Pt3NiGe2Si2 in No. 6, +3% equibiaxial strain in (001), other strain components zero by PET-OMat-S (machine-learned potential) → strain energy per atom 26.70 meV per atom, average of the two in-plane principal stresses (tension taken as positive) 8.569 GPa
PdNiAg2 in No. 47, under biaxial strain of +1.6% in the (010) plane by DFT-PBEsol → electronic density of states near the Fermi level (within about 0.2 eV) 1.004 states/eV per atom, spin polarization around the Fermi energy -59.61 %, maximum site-projected spin moment 0.432 μ_B, strain energy per atom 1.822 meV per atom, average of the two in-plane principal stresses (tension taken as positive) 1.144 GPa
GaAlN2 in No. 123, uniaxial [001] strain of -3% by DFT (LDA) → V/N 8.5 Å3/atom
PbAl2SnO6 in No. 155 by DFT-PBEsol (remark: doubtful) → electronic density of states near the Fermi level (within about 0.2 eV) 0.087 states/eV per atom
Ta2NbAsO10 in Pm, at 5 GPa by DFT-PBE → length of lattice vector a 3.873 Å, lattice parameter b 3.764 Å, c 12.71 Å, mass density 6.182 g/cm^3, average distance from each atom to its closest neighbor 1.848 Å, min. Nb–1NN distance 1.801 Å
fluorite ZrO2, at a pressure of 7.5 GPa by DFT-PBE → low-frequency dielectric constant 38.6; vs measured: ZrO2 (cubic, Fm-3m) at ambient pressure: static permittivity 29.3
BiSb3Se2Te4, 2D form by DFT-PBE → lowest Γ-point phonon frequency excluding acoustic modes (imaginary reported as negative) 38.49 1/cm
zinc-blende BP in F-43m, +2.4% biaxial strain in the (001) plane, other dimensions held by GW (G0W0@PBE) → calculated direct gap Eg,dir 3.976 eV; vs measured: BP (F-43m): smallest direct gap 4.25 eV (film, photo- and electroreflectance)
CaTiO3 in No. 38 by AM05 → E − E(P4mm) 2.05 meV per atom
AlN, -2.4% equibiaxial strain in (0001), other strain components zero by SevenNet-l3i5 (machine-learned potential) (remark: without LO-TO splitting) → highest phonon wavenumber at q = 0 (without LO–TO splitting) 761 1/cm; vs measured: AlN (F-43m): highest zone-centre phonon 646 cm⁻¹ (film, infrared spectroscopic ellipsometry)
TaVS2Se2, sheet by DFT-PBEsol (remark: doubtful) → electronic density of states near the Fermi level (within about 0.2 eV) 0.507 states/eV per atom
Zn4InScO7 in No. 194 by DFT-r2SCAN → GH 51.13 GPa, VRH Young's modulus 138.1 GPa, C11 237.7 GPa, C12 147.0 GPa, C13 95.56 GPa